DFT results

linear response in r2SCAN predicts that the scandium magnesium carbide Sc3MgC4 (Immm) (spin-orbit: if heavy) has an electron-phonon coupling constant of 0.33.
linear response in r2SCAN gives the vanadium gallium carbide V4GaC3 (P63/mmc) an electron-phonon coupling constant of 0.22.
linear response in PBEsol predicts that Zr3Co3Ga (Cmcm) has an electron-phonon coupling constant of 0.48.
linear response in r2SCAN gives rock-salt ScS (Fm-3m) (spin-orbit: if heavy) an electron-phonon coupling constant of 0.87. Measurements on it find an electron–phonon coupling constant of 0.61 (rocksalt, ceramic, by McMillan's formula, specific heat with McMillan formula).
linear response in r2SCAN predicts that NbPt6Ga intermetallic (P4/mmm) has an electron-phonon coupling constant of 0.14.
linear response in r2SCAN predicts that SrCu3As2 (C2/m) has an electron-phonon coupling constant of 0.43.
linear response in r2SCAN gives the yttrium magnesium germanide Y2MgGe2 (P4/mbm) an electron-phonon coupling constant of 0.19.
linear response in r2SCAN predicts that Ti4N3 (R-3m) has an electron-phonon coupling constant of 0.50.